1. B2 iron monoaluminide, +1.2% (001) biaxial strain: PBE (remark: without LO-TO splitting) top zone-centre optical mode 341 cm^-1
2. L10 NiFe, uniaxially strained by -2% along [110]: EAM (force field) (remark: without LO-TO splitting) top zone-centre optical mode 501 cm^-1
3. zincblende iron mononitride (F4̄3m, no. 216), uniaxially strained by -1.6% along [110]: PBEsol (remark: without LO-TO splitting) top zone-centre optical mode 659 cm^-1
4. Nb3Co (Pm-3n): PET-OMat-S (machine-learned potential) (remark: without LO-TO splitting) top zone-centre optical mode 304 cm^-1
5. hexagonal silver(I) iodate (P6₃, no. 173): MACE-MPA-0 (machine-learned potential) (remark: without LO-TO splitting) top zone-centre optical mode 708 cm^-1
6. orthorhombic Cd₂CaS₃ (Cmmm, no. 65): PET-OMat-S (machine-learned potential) (remark: without LO-TO splitting) top zone-centre optical mode 311 cm^-1
7. tetragonal Al₂NiRu (P4/mmm, no. 123), -0.8% (001) biaxial strain: PBEsol (remark: without LO-TO splitting) top zone-centre optical mode 387 cm^-1
8. β-HGaO₂: PBEsol (remark: doubtful; without LO-TO splitting) top zone-centre optical mode 2073 cm^-1
9. LaPdAl3 (I4mm): r2SCAN (remark: without LO-TO splitting) top zone-centre optical mode 318 cm^-1
10. wurtzite copper monochloride (P6₃mc, no. 186), +0.5% (0001) biaxial strain: GFN1-xTB (tight binding) (remark: without LO-TO splitting) top zone-centre optical mode 254 cm^-1 [experiment: unstrained CuCl (F-43m): highest zone-centre phonon 166 cm⁻¹ (4.2 K, inelastic neutron scattering)]
11. L12 Pd₃Ti: PBEsol (remark: without LO-TO splitting) top zone-centre optical mode 219 cm^-1
12. In2Si2O7 (C2/m): PET-OMat-S+D3(BJ) (machine-learned potential) (remark: without LO-TO splitting) top zone-centre optical mode 1129 cm^-1 [experiment: highest zone-centre phonon 1175 cm⁻¹ (infrared spectroscopy)]